## LaNbO4 (I41/a, no. 88), +1.6% equibiaxial strain in (001)
optB86b-vdW results
theoretical band gap: 4.06 eV
lab value: unstrained LaNbO4 (monoclinic fergusonite, C2/c): band gap 4.35 eV (powder, UV-vis diffuse reflectance)

## SiO2 (C2, no. 5)
AM05 results
theoretical band gap: 5.99 eV
lab value: SiO2 (amorphous, fused silica): band gap 8.7 eV

## Pb2TeBr2 (R-3m)
LDA results
theoretical band gap: 1.45 eV

## Sr2Ga2Al (Immm)
HSE results
theoretical band gap: 0.00 eV

## ZrTaAu (P4/nmm, no. 129)
SOGGA11 results
theoretical band gap: 0.00 eV

## MgAl2Se4 (P-42m, no. 111)
LDA results
theoretical band gap: 2.06 eV

## Co2SbAsSe2 (P21, no. 4), in the unit cell of Co2SbAsS2
SOGGA11-X results
theoretical band gap: 3.13 eV

## Na3In3SeS5 (P31m, no. 157), P = 2 GPa
r²SCAN+SOC results
theoretical band gap: 2.37 eV

## LaCo3Pd2 (Cmmm), -3% uniaxial strain along [010], other dimensions held
HISS results
theoretical band gap: 0.00 eV

## RuZn6 (Fm-3m, no. 225)
HSE results
theoretical band gap: 0.00 eV

## ZnCrF6 (R-3, no. 148), ε = +2.4% along [0001], all other strain components zero
HISS results
theoretical band gap: 4.50 eV

## AgGaSe2 (P-4m2, no. 115)
HSE results
theoretical band gap: 0.94 eV
lab value: AgGaSe2 (I-42d): band gap 1.8 eV

## BaAg2GeSSe3 (P1), +1% uniaxial strain along [100]
GW (G0W0 from r²SCAN) results
theoretical band gap: 1.30 eV

## Ca3BiBrCl2 (P4/mmm, no. 123)
LDA results
theoretical band gap: 1.51 eV

## NaCu3SSe (P3m1, no. 156)
HSE results
theoretical band gap: 2.00 eV

## CaMg2Se3 (Immm, no. 71)
HSE results
theoretical band gap: 3.13 eV